DFT results

Within rev-vdW-DF2, Pd5SnTe2 (I4/mmm) (+1% biaxial strain in the (001) plane) is found to have an average volume per atom of 20.0 Å^3/atom.
Ta5Mn4Ni (P4/mmm) (+2% biaxial strain in the (001) plane) was studied in DFT-PBEsol, where its average volume per atom equals 14.2 Å^3/atom.
HfZrS$_{3}$ (C2/m, #12) was studied in DFT-PBEsol, where its average volume per atom equals 19.3 Å^3/atom.
Within TM, Nb5Mn (Cmmm) is found to have an average volume per atom of 16.6 Å^3/atom.
Within DFT-PBEsol, TiMnO$_{3}$ (R3c, #161) (under 7.5 GPa) is found to have an average volume per atom of 10.1 Å^3/atom. When TiMnO3 (R-3) at ambient pressure is measured, the volume is 10.89 Å³/atom (diffraction).
Within DFT-PBEsol, Hg$_{2}$Zn$_{2}$SeTe$_{3}$ (P3m1, #156) is found to have an average volume per atom of 29.7 Å^3/atom.
Fe$_{3}$CoMnNi (P4mm, #99) ((001) plane strained biaxially by -1.6%) was studied in MEAM (force field), where its average volume per atom equals 11.6 Å^3/atom.
ZrPt$_{2}$Ni (I4/mmm, #139) was studied in DFT-PBEsol, where its average volume per atom equals 15.1 Å^3/atom.
Sr$_{2}$Hf$_{2}$ZrO$_{8}$ (C2/m, #12) was studied in DFT-r2SCAN, where its average volume per atom equals 15.2 Å^3/atom.
TiVCSi (P$\bar{3}$m1, #164) was studied in AM05, where its average volume per atom equals 11.8 Å^3/atom.
BaZrPI (R3m, #160) was studied in DFT-PBEsol, where its average volume per atom equals 27.9 Å^3/atom.
Within DFT-PBEsol, Ag$_{5}$Se$_{2}$Cl (C2/m, #12) (remark: doubtful: it relaxed to a cell whose proportions differ from the given one's by over 8%) is found to have an average volume per atom of 20.1 Å^3/atom.
Ti3S2Se2Te2 (P3m1) was studied in rev-vdW-DF2, where its average volume per atom equals 22.9 Å^3/atom.
InGa$_{3}$Al$_{2}$As$_{2}$Sb$_{4}$ (P1, #1) (uniaxial strain ∥ [010]: -1%) was studied in DFT-r2SCAN, where its average volume per atom equals 27.7 Å^3/atom.
Ti8CdCu3 (C2/m) was studied in DFT-r2SCAN, where its average volume per atom equals 16.0 Å^3/atom.
Within DFT-r2SCAN, HfTiMo$_{2}$O$_{10}$ (P$\bar{1}$, #2) (uniaxial strain ∥ [001]: +0.8%) is found to have an average volume per atom of 15.3 Å^3/atom.
Sr$_{4}$Zn (I4/mmm, #139) ((100) plane strained biaxially by +1.2%) was studied in DFT-HSE06, where its average volume per atom equals 46.8 Å^3/atom.
Within DFT-r2SCAN, MgCdSe2 (Amm2) (+1% biaxial strain in the (100) plane) is found to have an average volume per atom of 29.1 Å^3/atom.
Ge2S3 (R-3) was studied in rev-vdW-DF2, where its average volume per atom equals 20.6 Å^3/atom.
Within PET-MAD-S 1.6 (machine-learned potential), Sc$_{4}$GeTe$_{3}$ (Pm$\bar{3}$m, #221) ((001) plane strained biaxially by +2%) is found to have an average volume per atom of 25.3 Å^3/atom.
Within DFT-PBEsol, RbSbV$_{2}$O$_{6}$ (I$\bar{4}$2m, #121) (under 6 GPa) (remark: doubtful) is found to have an average volume per atom of 10.8 Å^3/atom.
Within HSE06+D3(BJ), SbSe$_{2}$ (R$\bar{3}$m, #166) is found to have an average volume per atom of 24.6 Å^3/atom.
CdHg$_{3}$STe$_{3}$ (Amm2, #38) was studied in MACE-MPA-0 (machine-learned potential), where its average volume per atom equals 34.2 Å^3/atom.
Fe$_{3}$NiS$_{6}$ (R$\bar{3}$, #148) was studied in PET-OMat-S (machine-learned potential), where its average volume per atom equals 15.1 Å^3/atom.